According to BLYP, Zn₃FeS₄ (space group I4̄2m) has a mean density of states in a window of roughly ±0.2 eV centred on E_F of 0.527 states/eV per atom, a spin polarization near the Fermi level of -99.92 % and a largest local spin magnetic moment μ_spin of 3.188 Bohr magnetons.

At the LDA level, In₂AlP₃ (space group I4/mmm) (on the lattice of In2AlAs3) shows a mean density of states in a window of roughly ±0.2 eV centred on E_F of 0.523 states/eV per atom.

At the PBEsol level, Pb₂ZnHgTe₄ (space group P2/m) (at 6 GPa) shows a mean density of states in a window of roughly ±0.2 eV centred on E_F of 0.277 states/eV per atom.

According to PBEsol, ZrTa₃Zn₂ (space group Fmm2) has a mean density of states in a window of roughly ±0.2 eV centred on E_F of 0.817 states/eV per atom.

According to vdW-DF2, BaPtCdGa₂ (space group I4̄m2) (on the lattice of BaPtZnGa2) has a mean density of states in a window of roughly ±0.2 eV centred on E_F of 0.547 states/eV per atom.

According to r2SCAN+SOC, Cs₂CuF₄ (space group I4/mmm) has a mean density of states in a window of roughly ±0.2 eV centred on E_F of 0.061 states/eV per atom, a largest local spin magnetic moment μ_spin of 0.772 Bohr magnetons and a maximum on-site orbital magnetic moment (absolute value) of 0.008 Bohr magnetons.

According to SG4, La₂AsBr₂ (space group P3̄m1) (on the lattice of La2PBr2) has a mean density of states in a window of roughly ±0.2 eV centred on E_F of 0.339 states/eV per atom.

According to SCAN+rVV10, Sc₃Pt₂Ga (space group Immm) (+1% biaxial strain in the (010) plane) has a mean density of states in a window of roughly ±0.2 eV centred on E_F of 0.514 states/eV per atom.

At the LDA level, Mn2CoSn (space group F-43m) shows a mean density of states in a window of roughly ±0.2 eV centred on E_F of 1.041 states/eV per atom, a mean Fermi velocity ⟨v_F⟩ of 1.040 10⁵ m/s, a spin polarization near the Fermi level of 88.82 % and a largest local spin magnetic moment μ_spin of 2.627 Bohr magnetons.

At the r2SCAN level, ZnSnBi₂ (space group Pmmn) (-2% uniaxial strain along [001]) shows a mean density of states in a window of roughly ±0.2 eV centred on E_F of 0.447 states/eV per atom, an E_strained − E_unstrained of 1.658 meV atom⁻¹ and a uniaxial stress (tension positive) of -0.933 GPa.

According to LDA, Ag₂CuIn₄ (space group C2/m) (at 1 GPa) has a mean density of states in a window of roughly ±0.2 eV centred on E_F of 0.373 states/eV per atom.

At the PBEsol+SOC level, TaCo (space group P4/nmm) shows a mean density of states in a window of roughly ±0.2 eV centred on E_F of 1.238 states/eV per atom.

According to PBEsol, PdAu₂Al₄ (space group R3̄m) has a mean density of states in a window of roughly ±0.2 eV centred on E_F of 0.338 states/eV per atom.

According to HISS, TaPd₂Ni (space group I4/mmm) has a mean density of states in a window of roughly ±0.2 eV centred on E_F of 0.265 states/eV per atom, a mean Fermi velocity ⟨v_F⟩ of 6.778 10⁵ m/s, a polycrystalline shear modulus in the Voigt-Reuss-Hill approximation of 103.8 GPa, a VRH Young's modulus of 272.8 GPa, an elastic stiffness constant C11 of 331.2 GPa and an elastic stiffness constant C12 of 217.8 GPa.

According to r2SCAN+SOC, AuNi2InSn4 (space group P-3m1) (-0.5% biaxial strain in the (11-20) plane) has a mean density of states in a window of roughly ±0.2 eV centred on E_F of 0.395 states/eV per atom.

According to r2SCAN, Ag₅Al (space group Cmmm) has a mean density of states in a window of roughly ±0.2 eV centred on E_F of 0.284 states/eV per atom.

According to HSE06, CaAu4In2Sn (space group R-3m) has a mean density of states in a window of roughly ±0.2 eV centred on E_F of 0.319 states/eV per atom.

According to PBEsol, Ca₂Cd₃Cu₂ (space group C2/m) (-1.6% biaxial strain in the (001) plane) has a mean density of states in a window of roughly ±0.2 eV centred on E_F of 0.441 states/eV per atom, an E_strained − E_unstrained of 2.823 meV atom⁻¹ and an average in-plane stress (tensile positive) of -1.307 GPa.

According to r2SCAN, body-centered cubic potassium has a mean density of states in a window of roughly ±0.2 eV centred on E_F of 0.701 states/eV per atom, a mean Fermi velocity ⟨v_F⟩ of 8.986 10⁵ m/s, a polycrystalline shear modulus in the Voigt-Reuss-Hill approximation of 1.29 GPa, a VRH Young's modulus of 3.44 GPa, an elastic stiffness constant C11 of 3.97 GPa and an elastic stiffness constant C12 of 3.17 GPa. When it is measured, the shear modulus is 0.9 GPa (Voigt-Reuss-Hill average of measured elastic constants), the Young's modulus is 3.4 GPa, the C11 is 3.71 GPa (single crystal) and the C12 is 3.14 GPa (A2, single crystal, 298 K, adiabatic).

At the r2SCAN level, Fe₅Co₂Ni (space group Cmm2) (+1% uniaxial strain along [100]) shows a mean density of states in a window of roughly ±0.2 eV centred on E_F of 0.658 states/eV per atom, a spin polarization near the Fermi level of -60.10 % and a largest local spin magnetic moment μ_spin of 2.732 Bohr magnetons.

At the r2SCAN+SOC level, Cu₅Zn₄In (space group P4/mmm) (+1.6% uniaxial strain along [110]) shows a mean density of states in a window of roughly ±0.2 eV centred on E_F of 0.225 states/eV per atom.

According to r2SCAN, KCoBr3 (space group P63/mmc) (spins alternating (0001) planes) has a mean density of states in a window of roughly ±0.2 eV centred on E_F of 1.049 states/eV per atom, a largest local spin magnetic moment μ_spin of 2.514 Bohr magnetons and an energy difference ΔE relative to the calculation started from ferromagnetic (FM) order of 334.3 meV per Co atom.

At the PBEsol level, Mn₂Fe₄SiGe (space group P4/mmm) shows a mean density of states in a window of roughly ±0.2 eV centred on E_F of 0.964 states/eV per atom, a spin polarization near the Fermi level of 96.68 %, a polycrystalline shear modulus in the Voigt-Reuss-Hill approximation of 75.41 GPa, a VRH Young's modulus of 205.8 GPa, an elastic stiffness constant C11 of 436.4 GPa and an elastic stiffness constant C12 of 82.43 GPa.

At the AM05 level, Ti4CrNi3 (space group P4/mmm) shows a mean density of states in a window of roughly ±0.2 eV centred on E_F of 1.237 states/eV per atom.

At the r2SCAN+SOC level, Cu8Ga (space group I4/mmm) shows a mean density of states in a window of roughly ±0.2 eV centred on E_F of 0.313 states/eV per atom.

According to LDA, CrAs₂Se₆ (space group R3) (+0.8% biaxial strain in the (0001) plane) (remark: doubtful: the run may have ended in a false, metastable or unconverged electronic or spin state) has a mean density of states in a window of roughly ±0.2 eV centred on E_F of 1.111 states/eV per atom and a largest local spin magnetic moment μ_spin of 0.000 Bohr magnetons.

At the PBEsol level, AsAlNSb (space group P3m1) (on the lattice of InAlNSb) shows a mean density of states in a window of roughly ±0.2 eV centred on E_F of 0.338 states/eV per atom.

According to r2SCAN-L, yttrium diselenide (space group P4/nmm) has a mean density of states in a window of roughly ±0.2 eV centred on E_F of 0.149 states/eV per atom.

At the r2SCAN+rVV10 level, Pd₅PbAs (space group P4/mmm) (-2.4% biaxial strain in the (001) plane) (remark: doubtful) shows a mean density of states in a window of roughly ±0.2 eV centred on E_F of 0.329 states/eV per atom and an E_strained − E_unstrained of 12.90 meV atom⁻¹.

At the rev-vdW-DF2 level, TiMnTe₄ (space group P3̄m1) (+1.5% biaxial strain in the (0001) plane) shows a mean density of states in a window of roughly ±0.2 eV centred on E_F of 0.633 states/eV per atom, a spin polarization near the Fermi level of -24.14 %, a largest local spin magnetic moment μ_spin of 2.874 Bohr magnetons, an E_MCA (positive: easy axis, negative: easy plane) of 0.346 meV atom⁻¹, a magneto-crystalline anisotropy energy (MAE) per volume (positive values favour an easy axis) of 2.126 MJ/m³ and an orbital moment of the most magnetic element of 0.076 Bohr magnetons.

At the PBEsol level, Sc2Pd3Ag (space group P4mm) (+2% biaxial strain in the (001) plane) shows a mean density of states in a window of roughly ±0.2 eV centred on E_F of 0.607 states/eV per atom, an E_strained − E_unstrained of 6.278 meV atom⁻¹ and an average in-plane stress (tensile positive) of 3.065 GPa.

At the optB86b-vdW level, Li3CoC4 (space group Immm) shows a mean density of states in a window of roughly ±0.2 eV centred on E_F of 0.226 states/eV per atom, a spin polarization near the Fermi level of -39.91 % and a largest local spin magnetic moment μ_spin of 0.244 Bohr magnetons.